r²SCAN gives trigonal Co$_{2}$Mg$_{3}$ (P$\bar{3}$m1, no. 164) (lattice parameters set to Co$_{2}$In$_{3}$ values) a theoretical VBM–CBM gap of 0.00 eV.
HSE06 gives orthorhombic AgBiSb$_{2}$Te$_{4}$ (Pmmm, no. 47) a theoretical VBM–CBM gap of 0.00 eV.
sX-LDA gives orthorhombic HfSi$_{3}$C$_{4}$ (Amm2, no. 38) a theoretical VBM–CBM gap of 1.54 eV.
vdW-DF2 gives monoclinic NiPt (P2/m, no. 10) (under uniaxial strain of +3% in the [001] direction, other dimensions fixed) a theoretical VBM–CBM gap of 0.00 eV. In experiments on unstrained Pt0.5Ni0.5 (alloy, disordered fcc, Fm-3m), the band gap is 0 eV (a metal, no gap).
PBEsol gives hexagonal Nb$_{2}$MoCrN$_{4}$ (P$\bar{6}$m2, no. 187) a theoretical VBM–CBM gap of 0.00 eV.
HSE06 gives Rb2MgCdF6 (Fm-3m) a theoretical VBM–CBM gap of 7.25 eV.
HSE06@PBE gives orthorhombic In$_{3}$GaP$_{4}$ (Amm2, no. 38) (under biaxial strain of +0.75% in the (001) plane) a theoretical VBM–CBM gap of 1.23 eV. Experiment gives In0.75Ga0.25P (P63mc) a band gap of 1.6 eV (nanostructure, 10 K, photoluminescence assigned to band-to-band emission).
TASK predicts that rhombohedral CuTiNS (R$\bar{3}$m, no. 166) (lattice parameters set to CuHfNS values) has a theoretical VBM–CBM gap of 0.00 eV.
r²SCAN+D3(BJ) gives W2MoSe3STe2 (P1) (P1 order with 46% unlike pairs) a theoretical VBM–CBM gap of 0.95 eV.
optB88-vdW gives monoclinic Sr$_{2}$HfSnO$_{6}$ (C2/m, no. 12) a theoretical VBM–CBM gap of 3.61 eV.
DD-RSH-CAM predicts that C20H10N2 (P-1) (at 4.5 GPa) has a theoretical VBM–CBM gap of 1.57 eV.
B1WC predicts that orthorhombic Pb$_{5}$STe$_{2}$Se$_{2}$ (Imm2, no. 44) (under uniaxial strain of +1.5% in the [010] direction) has a theoretical VBM–CBM gap of 0.96 eV.
SG4 gives trigonal Ag$_{8}$Pd (P$\bar{3}$m1, no. 164) a theoretical VBM–CBM gap of 0.00 eV.
r²SCAN gives gurimite (barium orthovanadate) (under biaxial strain of +2% in the (0001) plane) a theoretical VBM–CBM gap of 4.11 eV. Experimentally, unstrained Ba3V2O8 (rhombohedral, R-3m) has an optical gap of 4.0 eV (fundamental absorption boundary, optical absorption).
HSE12s gives tetragonal MnNi$_{12}$Ag$_{3}$ (P4/mmm, no. 123) a theoretical VBM–CBM gap of 0.00 eV.
WC predicts that tetragonal VFe$_{6}$Ir (P4/mmm, no. 123) (remark: doubtful) has a theoretical VBM–CBM gap of 0.00 eV.